According to r²SCANh, Bi3RbO4Br2 (space group Amm2, No. 38) has a volume of 21.7 Å³/atom.
According to DFT (r2SCAN), RuFeLiO4 (space group Imma, No. 74) has a volume of 10.3 Å³/atom.
According to DFT (PBE), SnTc2U (space group Fm-3m, No. 225) has a volume of 18.4 Å³/atom.
At the DFT (r2SCAN) level, Mn3Ba2Sb2O2 (space group I4/mmm, No. 139) shows a volume of 21.9 Å³/atom.
At the r²SCAN+U level, Ti4F9 (space group Pm-3m, No. 221) shows a volume of 10.8 Å³/atom.
According to r²SCAN+U, CrHgBaF4 (space group P4/nmm, No. 129) has a volume of 23.6 Å³/atom.
At the DFT (r2SCAN) level, HgGd2O4 (space group P-3m1, No. 164) shows a volume of 16.5 Å³/atom.
According to r²SCAN+rVV10, MgCdBF7 (space group P-3, No. 147) has a volume of 12.7 Å³/atom.
At the DFT (r2SCAN) level, BaGe2P2 (space group P42mc) shows a volume of 25.1 Å³/atom. Experimentally, it has a volume of 24.66 Å³/atom (diffraction).
According to r²SCAN+rVV10, CdTlBr3 (space group Pnma, No. 62) has a volume of 29.4 Å³/atom. Experimentally, it has a volume of 29.86 Å³/atom (diffraction).
According to r²SCAN+rVV10, BeNa2Ge3 (space group Pmmn, No. 59) has a volume of 21.2 Å³/atom.
At the DFT (r2SCAN) level, perovskite ZrLaO2N shows a volume of 14.1 Å³/atom.
At the DFT (r2SCAN) level, NbLi3Se4 (space group P-43m, No. 215) shows a volume of 30.8 Å³/atom.
According to DFT (PBE), AlCoTi2 (space group Fm-3m, No. 225) has a volume of 14.9 Å³/atom.
According to DFT (r2SCAN), VZnSiO4 (space group Imma, No. 74) has a volume of 9.8 Å³/atom.
At the hybrid DFT (HSE06) level, xenotime YPO4 (space group I41/amd) shows a volume of 12.0 Å³/atom. In the lab, YPO4 (I41/amd) shows a volume of 11.90 Å³/atom (diffraction).